rhombohedral In-Co-Ni-Bi compound In2CoNiBi2 in R3m by DFT-PBEsol -> volume 21 Å³/atom
TaTi2C3 in P-6m2 by DFT-PBEsol -> volume 12 Å³/atom
tetragonal Zn7S5Se2 in I-4m2 by Stillinger-Weber (force field) -> volume 21 Å³/atom
YSc4AlN6 in P4mm, -1% biaxial strain in the (001) plane by DFT-PBEsol -> volume 11 Å³/atom
orthorhombic La-Pd compound LaPd in Cmcm by PET-OMat-S (machine-learned potential) -> volume 26 Å³/atom
cubic Co-Au-Cu-In compound CoAuCuIn in F-43m by PET-OMat-S (machine-learned potential) -> volume 15 Å³/atom
cubic ZrO2 by DFT-r2SCAN -> volume 11 Å³/atom [measured: volume 11.34 Å³/atom (diffraction)]
tetragonal MgZn3O4 (magnesium zinc oxide) in I-42m, (001) plane strained biaxially by +2.4% by DFT-PBEsol -> volume 12 Å³/atom
orthorhombic MoSO6 in Pmn21, P = 1 GPa by DFT (LDA) -> volume 12 Å³/atom [measured: MoSO6 (C2/c) at ambient pressure: volume 14.02 Å³/atom (diffraction)]
SnGeSi2O8 in C2, -1% biaxial strain in the (010) plane by rigid-ion Morse (force field) -> volume 19 Å³/atom
orthorhombic BN in Fmm2, (010) plane strained biaxially by +4.5% by GFN1-xTB (tight binding) -> volume 10 Å³/atom [measured: unstrained BN (F-43m): volume 5.91 Å³/atom (diffraction)]
rhombohedral MgIn2TiS6 (magnesium indium titanium sulfide) in R3 by PET-OMat-S (machine-learned potential) -> volume 21 Å³/atom